Computed values

* FeSc35Sb18P18 (space group P3m1): DFT (PBEsol) E_f -1.22 eV/atom
* ZrNi2Si3 (space group I4/mmm): DFT (r2SCAN) E_f -0.71 eV/atom
* Cr8NiCu7O32 (space group P-1): r²SCAN+U E_f -1.38 eV/atom
* tetradymite-type Bi2Te2Se (space group R-3m): r²SCAN+rVV10 E_f -0.34 eV/atom; vs expt.: formation enthalpy -102 kJ/mol (at 298 K, by electromotive force measurements)